{"formula": "PdN2F14", "sg": "I4/m", "case": "+4.5% biaxial strain in the (001) plane", "xc": "r2SCAN+D3(BJ)", "calculated direct gap E_g,dir [eV]": 2.713}
{"formula": "Ba4Sr3MgGe4", "sg": "Pm", "xc": "r2SCAN0", "calculated direct gap E_g,dir [eV]": 1.282}
{"formula": "monoclinic HfZrMo4O16", "sg": "C2", "xc": "HSE", "calculated direct gap E_g,dir [eV]": 4.415}
{"formula": "monoclinic Hg2SO4", "sg": "P2/c", "xc": "HSEsol", "calculated direct gap E_g,dir [eV]": 3.929}
{"formula": "cubic LiNbRhTl", "sg": "F-43m", "xc": "MS0", "calculated direct gap E_g,dir [eV]": 1.155}
{"formula": "monteponite (CdO)", "case": "+2% (001) biaxial strain, out-of-plane dimension fixed", "xc": "HSE", "remark": "doubtful", "calculated direct gap E_g,dir [eV]": 1.984, "lab value": "unstrained CdO (Fm-3m): smallest direct gap 2.3 eV (approximate)"}
{"formula": "monoclinic Ca3N2", "sg": "C2/m", "xc": "HSE", "calculated direct gap E_g,dir [eV]": 2.454, "lab value": "Ca3N2 (α, anti-bixbyite, Ia-3): band gap 1.55 eV"}
{"formula": "orthorhombic BaSi2", "case": "at 8 GPa", "xc": "HSE", "calculated direct gap E_g,dir [eV]": 1.107, "lab value": "BaSi2 (Pnma): smallest direct gap 1.39 eV (film, 500 nm, 295 K, direct absorption edge from photocurrent spectrum)"}
{"formula": "orthorhombic SrCa4Bi2O2", "sg": "Pmm2", "xc": "TPSSh", "calculated direct gap E_g,dir [eV]": 1.109}
{"formula": "triclinic CsH5P2O8", "sg": "P-1", "xc": "GW (G0W0@r2SCAN)", "calculated direct gap E_g,dir [eV]": 8.946}
{"formula": "CN6O", "sg": "Pnma", "case": "+1.5% biaxial strain in the (001) plane", "xc": "r2SCAN0", "calculated direct gap E_g,dir [eV]": 5.857}
{"formula": "rhombohedral SrPtBr6", "sg": "R-3", "xc": "HSE", "calculated direct gap E_g,dir [eV]": 2.574, "Voigt–Reuss–Hill shear modulus [GPa]": 8.88, "Hill-averaged Young's modulus [GPa]": 23.21, "elastic stiffness coefficient c11 [GPa]": 30.40, "elastic stiffness coefficient c12 [GPa]": 10.74, "elastic stiffness coefficient c13 [GPa]": 15.40}
{"formula": "monoclinic NiPS3", "sg": "C2/m", "xc": "HSEsol", "calculated direct gap E_g,dir [eV]": 2.857, "maximum site-projected spin moment [μB]": 1.472, "lab value": "band gap 1.6 eV (monoclinic, approximate), ordered moment 1.05 μB (monoclinic layered honeycomb, for Ni, quoted from earlier experiment)"}
{"formula": "MgZnS2", "sg": "P-4m2", "case": "+1.5% biaxial strain in the (001) plane", "xc": "DD-r2SCANH", "calculated direct gap E_g,dir [eV]": 4.423}
{"formula": "tetragonal RbMg4Sb3", "sg": "P4/mmm", "case": "-1% strain applied along the [001] axis", "xc": "GGA-PBEsol", "calculated direct gap E_g,dir [eV]": 0.913}
{"formula": "monoclinic Mg6TeSe5", "sg": "C2/m", "xc": "HSE", "calculated direct gap E_g,dir [eV]": 1.769, "hole effective mass m_h* harmonically averaged over directions [m0]": 0.374}
{"formula": "tetragonal SbGaO2Se", "sg": "P4mm", "case": "under biaxial strain of +0.75% in the (001) plane", "xc": "HSE", "calculated direct gap E_g,dir [eV]": 2.521, "median optical transition energy [eV]": 5.568, "E_strained − E_unstrained [meV atom⁻¹]": 1.321, "direction-averaged in-plane stress σ_ip (positive for tension) [GPa]": 1.829}
{"formula": "rhombohedral GeBr3", "sg": "R-3", "case": "same cell size and shape as GeI3", "xc": "GW (G0W0@r2SCAN)", "calculated direct gap E_g,dir [eV]": 5.757}
{"formula": "TiSn2S3Se3", "sg": "R3", "case": "+2% uniaxial strain along [11-20], other dimensions held", "xc": "MS-PBEl", "calculated direct gap E_g,dir [eV]": 0.776}
{"formula": "hexagonal Y2O3", "sg": "P-3m1", "case": "-3.6% strain applied along the [1-100] axis", "xc": "mBJ", "calculated direct gap E_g,dir [eV]": 6.045, "lab value": "unstrained Y2O3 (Ia-3): band gap 5.6 eV (approximate value)"}
{"formula": "tetragonal NaGaTe2", "sg": "P-4m2", "case": "+1% (001) biaxial strain, out-of-plane dimension fixed", "xc": "vdW-DF-C09", "calculated direct gap E_g,dir [eV]": 0.334}
{"formula": "orthorhombic Mo2VReS8", "sg": "Imm2", "xc": "r2SCAN+D3(BJ)", "calculated direct gap E_g,dir [eV]": 1.197}
{"formula": "rhombohedral InAl3BAs5", "sg": "R3m", "case": "strained +0.75% in shear between [11-20] and [1-100]", "xc": "HSE", "calculated direct gap E_g,dir [eV]": 0.248}
{"formula": "tetragonal SrLaScO4", "sg": "I4mm", "xc": "HSE", "calculated direct gap E_g,dir [eV]": 4.875}
{"formula": "monoclinic BaSnO3", "sg": "P2_1/m", "xc": "HSE", "calculated direct gap E_g,dir [eV]": 4.269, "lab value": "BaSnO3 (cubic perovskite, Pm-3m): smallest direct gap 3.57 eV (single crystal, 300 K, STEM-EELS)"}
{"formula": "hexagonal La2O3", "case": "under biaxial strain of +2% in the (11-20) plane", "xc": "GGA-PBEsol", "calculated direct gap E_g,dir [eV]": 3.870, "lab value": "La2O3 (C-form, Ia-3): optical gap 5.6 eV (film, onset of strong absorption, UV absorption edge)"}
{"formula": "cubic Pb2AlNbO6", "sg": "Fm-3m", "xc": "DD-RSH-CAM", "calculated direct gap E_g,dir [eV]": 4.868}
{"formula": "orthorhombic CaGa2Se2Te2", "sg": "Cccm", "xc": "HSE", "calculated direct gap E_g,dir [eV]": 1.897, "hole effective mass m_h* harmonically averaged over directions [m0]": 0.519, "Voigt–Reuss–Hill shear modulus [GPa]": 9.89, "Hill-averaged Young's modulus [GPa]": 26.80, "Voigt-Reuss-Hill Poisson ratio ν_VRH": 0.355, "v_L (polycrystal) [km/s]": 3.005}
{"formula": "monoclinic ordered WTe1.75Se0.25", "sg": "Cm", "xc": "HSE06@PBE", "calculated direct gap E_g,dir [eV]": 1.289}
{"formula": "monoclinic NiPtOCl2", "sg": "C2/c", "xc": "DFT-LDA", "calculated direct gap E_g,dir [eV]": 0.491}
{"formula": "trigonal ordered In0.5Al0.5As", "sg": "P3m1", "case": "under biaxial strain of -3% in the (11-20) plane", "xc": "DFT-LDA", "calculated direct gap E_g,dir [eV]": 0.731}
{"formula": "Rb3SbSeTe3", "sg": "R3m", "xc": "HSE", "calculated direct gap E_g,dir [eV]": 1.686, "hole effective mass m_h* harmonically averaged over directions [m0]": 1.096}